Ti₂Cu₂La₂Ba₂O₁₁ [P4/mmm, tetragonal]
functional: r2SCAN meta-GGA
formation energy per atom: -2.95 eV atom⁻¹

Al₃OsTa₂ [P6₃/mmc, hexagonal]
functional: r2SCAN meta-GGA
average energy of a set of vacancies: 2.38 eV

KCu2Au3 [P6/mmm], (20-21) surface
functional: r2SCAN+rVV10
specific surface energy: 1.03 J/m2

CsCl-type GaRu (211)
functional: r2SCAN meta-GGA
specific surface energy: 2.16 J/m2

Ga₁₆Ir₁₅ [Cmmm, orthorhombic]
functional: r2SCAN meta-GGA
V/N: 14.1 A^3/atom

InPb₅Cs₆Br₁₈ (001) [P-1, triclinic]
functional: r2SCAN+rVV10
specific surface energy: 0.24 J/m2

BaWS4 [I41/a]
functional: DD-RSH-CAM with spin-orbit coupling
calculated Eg^dir − Eg (DD-RSH-CAM): 0.08 eV

YICl2 [Cmcm]
functional: r2SCAN+rVV10
B0: 26 GPa

SnPbK₂Br₂Cl₄ (101) [P2₁/c, monoclinic]
functional: r2SCAN+rVV10
specific surface energy: 0.26 J/m2

La2OTe2 [C2/m]
functional: r2SCAN meta-GGA
magnetization M: 0.00 Bohr magnetons per atom

orthorhombic stannous tungstate
functional: r2SCAN+rVV10
density: 7.49 g/cm³
signed distance to the hull of all other phases (positive above): 4 meV atom⁻¹
cohesion energy: 5.94 eV atom⁻¹

Na₁₃K₂ (211) [P4₂/mnm, tetragonal]
functional: r2SCAN meta-GGA
specific surface energy: 0.20 J/m2

Ru₂LaSi₂ [I4/mmm, tetragonal]
functional: r2SCAN meta-GGA
signed spin polarisation of the current (majority +, minority −): 0.00 %
lowest Drude plasma frequency in any crystal direction: 3.37 eV
maximum directional plasma frequency ωp,max: 5.49 eV
ρλ product: 16.8 10⁻¹⁶ Ω m²
ρ × λ (best axis): 10.3 10⁻¹⁶ Ω m²
resistivity times electron mean free path along the axis where the product is largest: 24.7 10⁻¹⁶ Ω m²

D019 SnFe₃ [P6₃/mmc, hexagonal]
functional: r2SCAN meta-GGA
magnetization M: 2.00 Bohr magnetons per atom
observed: net moment = 1.7 μB/atom (at 2 K, by SQUID magnetometry, on a single crystal)

Mg3BSb3 [P63/m]
functional: r2SCAN+rVV10
magnetization M: 0.00 Bohr magnetons per atom

W₄N₇₁H [P1, triclinic]
functional: HSE06+D3
V/N: 15.1 A^3/atom